Simulation summary

PET-OMAD-S (machine-learned potential) gives a neutral vacant N site (next to 4 Hf and 2 Zr) in hafnium zirconium nitride (HfZr2N3) (I4/mmm) (pure-element reservoirs, 30-atom supercell) a defect formation energy of 3.43 eV.
PET-MAD-S 1.6 (machine-learned potential) predicts that a neutral vacant Ge site (site 2 of 2) in ordered Ge0.125Si0.875 (Pm) (Ge-rich limit, 32-atom supercell) has a defect formation energy of 4.00 eV.
PBE gives Y2PS (P4/mmm) (remark: doubtful) a density of states within about 0.4 eV of the Fermi level of 0.308 states/eV per atom and an energy of mixing from YS and YP in the Fm-3m structure of -59.77 meV/atom.
LDA predicts that a neutral vacant Te site (site 1 of 4) in a sheet of MoTe4Br (36-atom simulation cell) has an ionization potential of 5.12 eV.
r2SCAN gives Ca2Si3C (R32) a density of states within about 0.4 eV of the Fermi level of 0.247 states/eV per atom.
r²SCAN+rVV10 gives ordered Zr0.75Ti0.25O2 (I-42m) an energy of formation of -3.74 eV per atom.
PBE+D3(BJ) gives a neutral vacant S site (site 1 of 4) in NbSSe (P3m1) (36-atom simulation cell) (remark: doubtful) a density of states within about 0.4 eV of the Fermi level of 0.676 states/eV per atom.
PBE+D3 gives ordered In0.5Ga1.5O3 (R3) (remark: doubtful: it includes the strain energy of another functional's geometry) an energy of formation of -1.78 eV per atom.
PBE+D3(BJ) gives a (100)-oriented BiSbSe3 surface (Pnma) (17.4-Å-thick slab) (remark: doubtful: it includes the strain energy of another functional's geometry) a surface energy of 0.36 J/m².
PET-OMat-S (machine-learned potential) predicts that a (110)-oriented intermetallic NiCuAl2 surface (P4/mmm) (10.2-Å-thick slab) has a surface energy of 1.26 J/m².
r2SCAN predicts that Si on the Ga site (next to 1 As and 3 Sb) in CuPt-ordered GaAs0.5Sb0.5 (R3m) (on 1 of 14 sublattice sites) (remark: doubtful) has a density of states within about 0.4 eV of the Fermi level of 0.120 states/eV per atom.
HSE06 gives Te on the Se site in zincblende beryllium selenide (F-43m) (on 1 of 27 sublattice sites) a theoretical widest gap near the Fermi level of 3.439 eV and a theoretical gap between filled and empty levels of 3.439 eV. Experiment gives undoped BeSe (F-43m) a band gap of 4.2 eV.
PBEsol predicts that intermetallic ZrCoBi (F-43m) has a volume of 19.3 Å³ per atom.
PBEsol gives AlGaBiInSb4 (I-4) a volume of 33.5 Å³ per atom.
PET-OMat-S (machine-learned potential) predicts that chalcopyrite AgGaS2 (I-42d) has a volume of 22.1 Å³ per atom. As measured, it has a volume of 21.15 Å³/atom (diffraction).
PBEsol predicts that silver lutetium boride (Ag2LuB6) (Cmmm) has a volume of 10.3 Å³ per atom.